First-principles data

At the PBE+U level, Sb replacing Ge in Li4GeO4 (lithium orthogermanate) (Cmcm) (1 out of 4) shows a calculated widest gap near the Fermi level of 2.163 eV and a calculated gap between filled and empty levels of 0.280 eV.

According to r²SCAN+D3(BJ), an ultrathin sheet of Bi2Te3 (dibismuth tritelluride) (R-3m) (1 monolayer) (remark: doubtful: it includes the strain energy of another functional's geometry) has a cleavage energy of 0.28 J/m².

According to HSE06@PBE, Te replacing Br in HgBrI (P-4m2) (25% Te doping) has a calculated gap between filled and empty levels of 0.698 eV, a net spin moment of the cell of 1 μB and a largest spin moment on one atom of 0.317 μB.

At the HSE level, an ultrathin sheet of ScSb3Se2Te4 (remark: doubtful) shows an ionization energy of 5.15 eV.

At the GGA-PBE level, chalcopyrite copper aluminium disulphide(110) surface (9.4 Å thick film) shows a calculated smallest direct gap of 1.726 eV. In experiments on bulk CuAlS2 (chalcopyrite, I-42d), the band gap is 3.49 eV (direct).

At the LDA level, the (101) surface of ThCr2Si2-type BaCo2As2 (I4/mmm) (7.6 Å film) shows a magnetic moment of 0.00 μB per atom.

At the r²SCAN level, a neutral Ge antisite on the Pd site (site 5 of 5) in Pd5PtGeSi2 (P1) (simulation box of 27 atoms) shows a mean outward shift of the defect site's first shell of neighbours of 0.040 Å and a largest shift of a host atom of 0.234 Å.

According to PW91, η-Sn4Au(001) surface (Ccce) (9.8 Å thick film) has a work function of 4.23 eV.

According to HSEsol, the (11-20) surface of InAl2P3 (P3m1) (5.9 Å film) has an electron affinity of 4.85 eV.

According to LDA, C replacing As (site 1 of 3) in Ga2PAs (Pm) (1 out of 6) has a lattice constant a of 6.604 Å, a lattice constant b of 3.820 Å, a lattice constant c of 9.412 Å, a mean distance from the doped site to its 4 nearest neighbours of 2.020 Å and a change in volume per atom of -4.965 %.

According to SevenNet-l3i5 (machine-learned potential), AlGaPSb (R3m) has a formation energy of -0.24 eV per atom.

At the GGA-PBEsol level, InNi2Sb(100) surface (Pmn21) (5.8 Å thick film) shows a work function of 4.60 eV.

According to GGA-PBE, the neutral O vacancy (next to 3 Ga and 1 In) in Ga2CuInO4 (P-6m2) (32-atom host supercell, chemical potentials taken from the elemental phases) (remark: doubtful: it includes the strain energy of another functional's geometry) has a formation energy of 4.11 eV.

At the PET-OMAD-S (machine-learned potential) level, Mg5Au2Zn5 (Pm) shows a volume of 17.7 Å³ per atom.

At the r²SCAN+D3(BJ) level, a neutral H interstitial defect in W2S3Se (P3m1) (24-atom host supercell, chemical potentials taken from the elemental phases) shows a formation energy of 1.52 eV.

According to AM05, ZB gallium monoarsenide(110) surface (22.0 Å thick film) has an ionization energy of 4.77 eV. As measured, it has an ionisation energy of 5.47 eV (single crystal, (110) face, cleaved surface, photoelectric yield spectra).

According to GGA-PBEsol, K (elemental potassium) (Im-3m) (remark: doubtful) has a lattice constant a of 5.169 Å, a mean distance to the nearest neighbour of 4.477 Å and a mean distance from K to its 8 nearest neighbours of 4.477 Å. In experiments on it, a = 5.328 Å (diffraction).

According to GGA-PBEsol, SnZnCTe(11-20) surface (R3m) (5.6 Å thick film) has a work function of 4.07 eV.

According to LDA, Nb4C4N (Cm) has a density of states within about 0.4 eV of the Fermi level of 0.321 states/eV per atom.

According to PBE+D3, an ultrathin sheet of InTe (indium(II) telluride) (P63/mmc) (number of layers: 3) has a calculated band gap of 0.73 eV. Measurements on InTe (P63/mmc) find a band gap of 2.1 eV (film, 1 layer, scanning tunnelling spectroscopy).

At the LDA level, Al3CuNi(11-20) surface (P3m1) (6.1 Å thick film) shows a density of states within about 0.2 eV of the Fermi level of 0.356 states/eV per atom.

At the GGA-PBEsol level, Sn2MgBr6(10-10) surface (P-31m) (12.3 Å thick film) shows a mean distance to the nearest neighbour of 2.714 Å, a distance between the film's outermost nuclei of 10.01 Å and a shortest distance between two atoms of 2.561 Å.

According to GGA-PBEsol, Ti3MnO8 (P63mc) has a largest spin moment on one atom of 2.727 μB.

At the GGA-PBE level, the (110) facet of CoN (cobalt mononitride) (F-43m) (4.5 Å thick film) shows a density of states within about 0.2 eV of the Fermi level of 0.692 states/eV per atom.

According to MACE-MPA-0 (machine-learned potential), a neutral Cd interstitial in Hf2AgCd (P4mm) (under -1.5% of biaxial strain in the (001) plane, 32-atom cell, from the pure elements) has a formation energy of 2.89 eV.

According to r²SCAN+rVV10, P replacing Ge in Ti4GeC3 (P-43m) (1 out of 4) (remark: doubtful: it includes the strain energy of another functional's geometry) has a substitution energy of -2.63 eV.

According to r²SCAN+D3(BJ), a sheet of NbMoReS6 (Cm) (3 layers) (remark: doubtful) has an ionization energy of 5.35 eV.

At the MACE-MPA-0+D3(BJ) (machine-learned potential) level, Hf2GeN2O3 (Cmc21) (remark: doubtful: the cell and its end members may not have kept one structure) shows an energy of mixing from Hf3N2O3 and Ge3N2O3 in the Cmcm structure of 105.1 meV/atom.

According to PET-MAD-S 1.6 (machine-learned potential), Zr2HfN3 (P-3m1) has a formation energy of -1.96 eV per atom.

According to GGA-PBEsol, vanadium replacing Ti in TiAl (titanium monoaluminide) (C2/m) (1 out of 18) has a density of states within about 0.4 eV of the Fermi level of 0.682 states/eV per atom.

At the PW91 level, SnZnAsSb(11-20) surface (R3m) (10.6 Å thick film) (remark: doubtful: it includes the strain energy of another functional's geometry) shows a surface energy of 0.47 J/m².

At the GGA-PBE level, Ni2PtFe(110) surface (Pmmm) (6.4 Å thick film) shows a surface energy of 1.71 J/m².